DFT results

CdGa2S4 (cadmium thiogallate) in Ama2 was studied in r²SCAN, where its hole mass (harmonic mean over directions) equals 0.605 m_e. In experiments on CdGa2S4 (I-4), the hole mass is 0.59 m_e (single crystal, 10 K, analysis of measured exciton spectra).